DFT results

| crystal | symmetry | case | measured | theory | volume [Å^3/atom] |
|---|---|---|---|---|---|
| Rb | No. 229 | - | volume 87.10 Å³/atom (5 K, diffraction) | PET-OMat-S (machine-learned potential) | 90 |
| AgCu2Sb | No. 216 | - | - | LDA | 16 |
| ScRh6C2S2 | Pm | +1% biaxial strain in the (100) plane | - | PBEsol | 13 |
| Mn2Ir4HgGe | No. 166 | (0001) biaxial strain, ε = +1.5% | - | PET-OMat-S (machine-learned potential) | 15 |
| ordered SnS0.75Se1.25 | No. 8 | Cm atomic arrangement with 33% mixed pairs | - | PET-OMat-S+D3(BJ) (machine-learned potential) | 25 |
| BaSrHf2O6 | No. 123 | [110] axis strained uniaxially by -2.4% | - | PET-OMat-S (machine-learned potential) | 14 |
| ErAuSn | No. 216 | - | volume 24.02 Å³/atom (diffraction) | PBE | 26 |
| GaN | - | (0001) biaxial strain, ε = -2% | unstrained GaN (P63mc): volume 11.52 Å³/atom (diffraction) | AM05 | 11 |
| ordered GeS0.5Se0.5 | No. 31 | - | - | rev-vdW-DF2 | 22 |
| ordered Ga0.5Al1.5O3 | No. 155 | - | - | MACE-MPA-0+D3(BJ) (machine-learned potential) | 9 |
| Ni2AgSn | No. 225 | (111) biaxial strain, ε = +0.8% | - | PBEsol | 14 |
| YScTa2O8 | P2 | +0.5% biaxial strain in the (001) plane | - | SevenNet-0 (machine-learned potential) | 13 |
| SrSc2TiO6 | No. 155 | - | - | r²SCAN | 13 |
| Pt5TlPb | No. 123 | - | - | PET-MAD-S 1.6 (machine-learned potential) | 19 |
| ordered Sn0.25Si0.75O2 | No. 10 | (001) biaxial strain, ε = +1.6% | - | PBEsol | 9 |
| 21R-SiC | No. 160 | (0001) biaxial strain, ε = -1% | unstrained SiC (P3m1): volume 10.35 Å³/atom (diffraction) | PBEsol | 10 |